Simulation summary

We ran rigid-ion Morse (force field) on SnTi2O6 (C222) and found that its average volume per atom is 20.7 A^3/atom.
We ran PBEsol on Ti2WNiSi4 (Pm) (biaxially strained by +1.2% in the (001) plane) and found that its length of lattice vector a is 4.899 Å, its b-axis lattice constant is 3.742 Å, its lattice constant c is 6.097 Å, its crystallographic density Dx is 6.786 g/cc, its mean nearest-neighbour distance is 2.394 Å and its minimum first-shell distance around W is 2.580 Å.
When ZnGaS2Cl (P2/m) (pressure: 4.5 GPa) is calculated with LDA, the average volume per atom is 17.8 A^3/atom.
When a two-dimensional (2D) nanosheet of CrOBr (+1.5% in-plane biaxial strain) is calculated with PBE+U, the electron affinity χ is 5.23 eV.
We ran SevenNet-l3i5 (machine-learned potential) on InGaAlAs3 (P3m1) and found that its ΔHf is -0.34 eV per atom.
When Ga5AlN6 (Cm) (-3% biaxial strain in the (001) plane) is calculated with PET-OMAD-S+D3(BJ) (machine-learned potential), the average volume per atom is 10.6 A^3/atom.
We ran LDA on WCu5 (R-3c) and found that its ΔHf is 0.34 eV per atom.
When ScInN2 (P3m1) is calculated with PET-MAD-S 1.6 (machine-learned potential), the incompressibility is 196 GPa.
In the lab, unstrained GaFeO3 (orthorhombic Pc2_1n, Pna21) shows a saturation moment per atom of 0.09 μB (ceramic, 5 K, vibrating sample magnetometry). When GaFeO3 (R32) (+2.4% biaxial strain in (11-20), no Poisson relaxation) is calculated with PBE (remark: not the ground state), the magnetic moment per atom is 1.00 μ_B/atom.
We ran PBE0@PBE on PbCdSeTe (P3m1) and found that its calculated bandgap is 1.78 eV.
When Ta2WSi3 (Cmcm) is calculated with PBEsol, the average volume per atom is 15.9 A^3/atom.
When La7Co3 (P63mc) (on the lattice of La7Pd3) is calculated with PBE, the calculated bandgap is 0.00 eV.
When Ba3GeTe4 (Pm-3m) is calculated with PBEsol, the hole conductivity effective mass (directional harmonic mean) is 0.362 m₀, the polycrystalline shear modulus in the Voigt-Reuss-Hill approximation is 17.22 GPa, the Young's modulus (Voigt–Reuss–Hill average) is 44.19 GPa, the elastic constant C11 is 84.95 GPa and the elastic constant C12 is 8.34 GPa.
When Er4NiIn (F-43m) is calculated with PBE, the average volume per atom is 25.2 A^3/atom.
When Al8As7Sb (Pmm2) is calculated with PBEsol (remark: doubtful), the hole conductivity effective mass (directional harmonic mean) is 0.253 m₀.
We ran PBE+D3(BJ) on W2Mo2S5Se3 (Pm) (-2.4% uniaxial deformation along [100]) and found that its hole conductivity effective mass (directional harmonic mean) is 0.846 m₀, its E_strain is 7.339 meV per atom and its axial stress under uniaxial loading (tensile positive) is -5.321 GPa.
Experiment gives Al2S3 (α, P61) a band gap of 4.1 eV (300 K). When Al2S3 (C2/m) is calculated with HSE06@PBE, the calculated direct band gap is 2.709 eV.
We ran PET-MAD-S 1.6 (machine-learned potential) on Ta5VC6 (Pmmm) and found that its ΔHf is -0.70 eV per atom.
We ran PBE on In2GaAlP4 (P-4m2) and found that its average volume per atom is 23.5 A^3/atom.
In the lab, unstrained Ag2O (Pn-3m) shows a highest zone-centre phonon of 540 cm⁻¹ (powder, 300 K, far-infrared absorption). We ran r2SCAN on hexagonal Ag2O (P-3m1) (+3% biaxial strain in the (0001) plane) (remark: without LO-TO splitting) and found that its highest-frequency Γ mode without LO–TO splitting is 312 cm^-1.
When InAl2PAs2 (Imm2) (on the lattice of GaAl2PAs2) is calculated with PBE+D3(BJ), the calculated direct band gap is 1.774 eV.
When RuVCN (P63mc) is calculated with r2SCAN, the average volume per atom is 9.6 A^3/atom.
We ran Vashishta (force field) on 3C-SiC (F-43m) (+1.5% uniaxial deformation along [110]) and found that its minimum optical phonon frequency ω_min at the Γ point (imaginary modes negative) is 864.8 cm^-1.
When CO2 (P6222) (pressure: 3 GPa) is calculated with mBJ (remark: doubtful), the hole conductivity effective mass (directional harmonic mean) is 2.323 m₀.